{"formula": "AgCoPd2As2", "sg": "P-4m2", "xc": "r2SCAN+rVV10", "density of states within about 0.2 eV of the Fermi level [states/eV per atom]": 0.429, "spin polarisation near the Fermi level [%]": 23.12, "largest spin moment on one atom [μB]": 1.633}
{"formula": "Si3C", "sg": "R-3m", "xc": "HSE06 hybrid DFT", "volume [Å³/atom]": 14.7}
{"formula": "Rb2Mg2AsSb", "sg": "P4mm", "xc": "optPBE-vdW", "lowest optical phonon at the zone centre (negative if imaginary) [cm⁻¹]": 64.08}
{"formula": "BiTeS", "sg": "C2/m", "xc": "DFT-LDA", "bulk modulus [GPa]": 39}
{"formula": "BaSi2", "sg": "P6/mmm", "case": "under biaxial strain of -2% in the (11-20) plane", "expt.": "unstrained BaSi2 (P6/mmm): volume 26.87 Å³/atom (diffraction)", "xc": "DFT (PBEsol)", "volume [Å³/atom]": 23.7}
{"formula": "SrAl4O7", "sg": "C2/c", "case": "+2% equibiaxial strain in (001), other strain components zero", "expt.": "SrAl4O7 (C2/c): optical gap 5.11 eV (powder, doped with 15% Dy3+, combustion synthesis, UV absorption)", "xc": "r2SCAN+D3(BJ)", "calculated band gap [eV]": 4.17}
{"formula": "BaIr", "sg": "R-3m", "case": "P = 8 GPa", "xc": "HSE06 hybrid DFT", "remark": "doubtful", "spin polarisation near the Fermi level [%]": -27.59}
{"formula": "Ta2Mo3", "sg": "Fmmm", "xc": "DFT-LDA", "calculated band gap [eV]": 0.00}
{"formula": "MgCr2SnO6", "sg": "R3", "case": "in the unit cell of MnCr2SnO6", "xc": "DFT (PBEsol)", "largest spin moment on one atom [μB]": 2.548}
{"formula": "VCrPt4", "sg": "Pmmm", "case": "+3% uniaxial strain along [010]", "xc": "r2SCAN meta-GGA", "remark": "doubtful", "net magnetic moment [μB/atom]": 0.26}
{"formula": "BeHF", "sg": "I212121", "case": "-2% biaxial strain in the (100) plane", "xc": "DFT (PBEsol)", "energy relative to the unstrained cell [meV/atom]": 1.666, "mean in-plane stress, positive in tension [GPa]": -1.308}
{"formula": "Ca2MgN6C6O6", "sg": "R-3", "xc": "HSE06 hybrid DFT", "volume [Å³/atom]": 10.2}